Calculated properties

Fe2 K3 O4 (Fdd2); r2SCAN; net spin moment 0.00 μB per atom
Mg1 Te2 Zn1 (P3m1); SevenNet-l3i5 (machine-learned potential); C44 12.73 GPa
O4 Si1 Sn1 (P2); HSE06; computed bandgap energy 4.04 eV
Ge1 O2 Sn1 (P4mm); r2SCAN+rVV10; CBM effective mass 0.28 m0
C1 N4 Nb4 Zr1 (R3m), 7.5 GPa; PBE; atomic volume 10.9 Å³/atom
cubic perovskite BaZrO₃, (110) in-plane biaxial strain of +1.6%; PW91; elastic strain energy 6.774 meV atom⁻¹; average in-plane stress (tensile positive) 4.526 GPa
wurtzite AlAs (P63mc); PBE0@PBE; computed bandgap energy 3.01 eV [expt.: AlAs (F-43m): band gap 2.2 eV (298 K)]
Ba2 O6 Pb1 Ti1 (P4/mmm); PBE (remark: doubtful); density of states N(E) averaged over approximately EF ± 0.2 eV 0.039 states/eV per atom
TiO2 (P3221), -1.6% biaxial strain in the (0001) plane; rev-vdW-DF2; atomic volume 18.3 Å³/atom [expt.: unstrained TiO2 (P42/mnm): volume 10.41 Å³/atom (diffraction)]
Hf2S (P63/mmc); AM05; density of states N(E) averaged over approximately EF ± 0.2 eV 0.447 states/eV per atom
GeBiSbTe4 (R3m); r2SCAN (remark: doubtful: it includes the strain energy of another functional's geometry); enthalpy of formation -0.12 eV/atom
C1 Cr1 Mo1 Si1 (R3m); LDA; computed bandgap energy 0.00 eV
Ga1 Ge1 Sb1 Se4 (I-4m2); LDA; D_calc 6.038 g/cc; average nearest-neighbor distance 2.667 angstrom; lattice parameter a 5.488 angstrom; cell length c 10.59 angstrom; d_avg (Se site to first-shell neighbours) 2.724 angstrom
Hf1 O4 Ti1 (Pnc2); PBE; atomic volume 11.6 Å³/atom
MoReTe4 (P-6m2); vdW-DF; density of states N(E) averaged over approximately EF ± 0.2 eV 0.633 states/eV per atom
CaF2-type CoSi₂, (110) in-plane biaxial strain of -1.6%; PET-MAD-S 1.6 (machine-learned potential); elastic strain energy 6.290 meV atom⁻¹; average in-plane stress (tensile positive) -5.284 GPa
Mo1 S4 W1, free-standing 2D crystal, +3% in-plane uniaxial strain perpendicular to the shortest lattice vector; GFN1-xTB (tight binding); elastic strain energy 7.458 meV atom⁻¹; σ2D (uniaxial, tensile positive) 2.549 N/m
ZrGeSi2O8 (C2); MACE-MPA-0 (machine-learned potential) (remark: without LO-TO splitting); ω_max(Γ) 1004 cm-1
C2 Ge1 Si3 (Cm), -2.4% biaxial strain in (001), no Poisson relaxation; PBEsol; average nearest-neighbor distance 1.948 angstrom; shortest C–X distance (X in the first shell) 1.854 angstrom; d_max from C to its first coordination shell 2.073 angstrom
Ga1 N1; HSE06@PBE; computed minimum direct band gap 3.210 eV [expt.: band gap 3.5 eV (wurtzite, 300 K)]
C1 Hf1 N2 Zr2 (P3m1); PBE; atomic volume 12.3 Å³/atom
Al8 Ba1 Zr1 (C2/m), under uniaxial strain of +2.4% in the [010] direction; MACE-MPA-0 (machine-learned potential); elastic strain energy 1.962 meV atom⁻¹; stress along the uniaxial loading direction (positive for tension) 1.188 GPa
Co2 O8 Sr1 V2 (R-3); PBE+U; maximum site-projected spin moment 2.690 μ_B
Pd5In3 (Pbam), -0.5% biaxial strain in the (010) plane; PET-OMat-S (machine-learned potential); elastic strain energy 0.495 meV atom⁻¹; average in-plane stress (tensile positive) -0.932 GPa